Calculated properties

We ran PBEsol on ordered HgSe₀.₅Te₀.₅ in R3m and found that its density is 7.937 g/cm³, its mean distance to the nearest neighbour is 2.700 Å, its lattice constant a is 4.481 Å, its lattice constant c is 21.93 Å and its mean distance from the Hg site to its 4 nearest neighbours is 2.745 Å.
When Mg₂O₄Si in P3̄m1 (started as C2/m) is calculated with rigid-ion Morse (force field), the volume is 11.0 Å³/atom. Measurements on Mg2O4Si (Pnma) find a volume of 10.37 Å³/atom (diffraction).
When Bi3TaO7 in P-1 is calculated with PBEsol (remark: doubtful: it includes the strain energy of another functional's geometry), the formation energy is -1.81 eV/atom.
When Al₈CuRh₂Ti in Cmmm is calculated with r2SCAN, the density of states within about 0.4 eV of the Fermi level is 0.330 states/eV per atom.
When BaO₆PbZr₂ in P4/mmm is calculated with SevenNet-0+D3(BJ) (machine-learned potential), the volume is 14.9 Å³/atom.
We ran PBEsol on Cu2ZnSnSTe3 in P1 (-2.4% uniaxial strain along [001]) and found that its volume is 25.4 Å³/atom.
When ordered CdSe₀.₂₅Te₀.₇₅ in P3m1 (-1% biaxial strain in the (0001) plane) is calculated with bond-order (force field), the energy relative to the unstrained cell is 1.570 meV/atom and the mean in-plane stress, positive in tension is -0.772 GPa.
We ran PBE on Co₆FeNb₆Zn₁₆ in Fm3̄m and found that its lattice constant a is 11.80 Å.
When TiSn3Se8 in C2/m (-1% biaxial strain in the (100) plane) is calculated with r²SCAN+D3(BJ), the longest distance from Sn to its first shell of neighbours is 2.729 Å and the strain normal to the (100) plane is 1.260 %.
When ordered Sc₀.₂₅In₀.₅Al₀.₂₅N in Cmmm is calculated with PBEsol (remark: without LO-TO splitting), the highest zone-center phonon is 645 cm-1.
When AlGa₂N₃ in P3m1 (+1.5% uniaxial strain along [11-20]) is calculated with LDA, the volume is 10.9 Å³/atom.
When HfPtS4 in P3m1 is calculated with rev-vdW-DF2, the elastic constant C13 is 14.23 GPa, the elastic constant C33 is 34.42 GPa, the elastic constant C44 is 9.34 GPa and the Poisson's ratio (Hill average) is 0.250.
We ran PBEsol on ordered GaP₀.₅Sb₀.₅ in P4̄m2 (remark: doubtful: the gap is so narrow that the bands may be crossed or inverted) and found that its calculated band gap is 0.10 eV.
We ran LAK on CGeSi₂ in P3m1 (+2.4% uniaxial strain along [11-20]) and found that its calculated band gap is 0.00 eV.
We ran rev-vdW-DF2 on Ga₂Ge₂Te₅ in P3̄m1 (on the lattice of Ge2Sc2Te5) and found that its mean distance to the nearest neighbour is 2.860 Å and its mean distance from the Ga site to its 6 nearest neighbours is 2.946 Å.
We ran r2SCAN on NbO₄W in Pmn2₁ (+1.5% shear strain between [100] and [001]) and found that its mean distance to the nearest neighbour is 1.985 Å, its shortest distance from O to its first shell of neighbours is 1.962 Å and its longest distance from O to its first shell of neighbours is 2.080 Å.